Simulation summary

We ran PBEsol on Sc2Pd4ZnIn (space group R-3m) and found that its formation energy is -0.81 eV/atom. When MgGeAs2 (space group P-4m2) is calculated with PBEsol, the bulk modulus is 56 GPa. We ran HSE06 on TaTi2Cr4Mo (space group Pmmm) and found that its calculated band gap is 0.00 eV. Experimentally, CuAlO2 (P63/mmc) has a volume of 9.99 Å³/atom (diffraction). We ran PBEsol on 2H delafossite cuprous aluminate and found that its volume is 9.9 Å³/atom. We ran MACE-MPA-0 (machine-learned potential) on Ti6Ga2O (space group Fm-3m) and found that its volume is 15.1 Å³/atom. We ran r²SCAN on a nanosheet of ZrS2 (zirconium(IV) sulfide) (lattice parameters set to SnS2 values) and found that its electron affinity is 5.26 eV. We ran r2SCAN+rVV10 on Ni3C (nickel carbide) (space group P6322) ((10-10) plane strained biaxially by +2.25%, remaining dimensions unchanged) and found that its density of states within about 0.2 eV of the Fermi level is 0.631 states/eV per atom. When LiH3O2 (space group C2/m) ((001)-plane biaxial strain: +1.5%) is calculated with LDA (remark: doubtful), the hole mass (harmonic mean over directions) is 2.788 m_e. We ran GW (G₀W₀@r2SCAN) on CaSbAsO6 (space group P-31m) (lattice parameters set to SrSbAsO6 values) and found that its calculated smallest direct gap is 5.358 eV. When LuTe (lutetium monotelluride) (space group P63/mmc) is calculated with SCAN, the calculated band gap is 0.00 eV. We ran PBEsol on YLuCd2P2O2 (space group P2/m) and found that its formation energy is -1.74 eV/atom. As measured, Ba2CaReO6 (I4/m) has a volume of 14.56 Å³/atom (diffraction). We ran PBEsol on Ba2CaReO6 (space group I4/m) (remark: doubtful: the cell's symmetry or starting geometry may have kept it from a lower structure) and found that its volume is 14.4 Å³/atom. We ran rev-vdW-DF2 on C16H28N2S2Zn (space group C2) and found that its electron effective mass is 3.25 m_e. When unstrained ZnO (P63mc) is measured, the volume is 11.90 Å³/atom (293 K, diffraction). We ran PBEsol on rock-salt ZnO (space group Fm-3m) (+1.5% uniaxial strain along [001]) and found that its volume is 9.7 Å³/atom. We ran PET-OMat-S (machine-learned potential) on Sc5FeAg4 (space group P4/mmm) (remark: without LO-TO splitting) and found that its highest zone-center phonon is 292 cm-1. We ran HSE06+D3 on In2GaTeSe2 (space group Cm) (-2% uniaxial strain parallel to [100]) and found that its calculated smallest direct gap is 1.294 eV. When Mn2B (dimanganese boride) (space group Fddd) (shear strain of +1.2% between the [001] and [100] directions) is calculated with r²SCAN, the mean distance to the nearest neighbour is 2.102 Å, the shortest distance from Mn to its first shell of neighbours is 2.123 Å and the longest distance from Mn to its first shell of neighbours is 2.677 Å. Measurements on unstrained W18O49 (P2/m) find a volume of 13.13 Å³/atom (diffraction). When monoclinic tungsten violet oxide ((001)-plane biaxial strain: +1.5%) is calculated with PBEsol, the volume is 13.4 Å³/atom. We ran r2SCAN+D3(BJ) on Zr2TiS4Se2 (space group P3m1) (+3% uniaxial strain parallel to [11-20]) and found that its energy relative to the unstrained cell is 7.298 meV/atom and its uniaxial stress, positive in tension is 3.496 GPa. We ran r²SCAN on Zr5BSn3 (space group P63/mcm) (+1% uniaxial strain along [1-100]) and found that its mean transverse strain is -0.224 %. When TiFe4Al8 (space group I4/mmm) (5 GPa) is calculated with r²SCAN (remark: doubtful), the transverse speed of sound in a polycrystal is 4.641 km/s and the elastic Debye temperature is 644.8 K. We ran HSE06 on Ba2LaTaO6 (space group C2/m) and found that its volume is 16.1 Å³/atom. When InOBr (indium oxybromide) (space group Pmmn) (lattice parameters set to TlOBr values) is calculated with DSH, the calculated smallest direct gap is 4.344 eV. When C20H16Br4FeS8Se8 (space group P-1) ((010) plane strained biaxially by -2.4%, remaining dimensions unchanged) is calculated with LDA, the calculated band gap is 0.00 eV.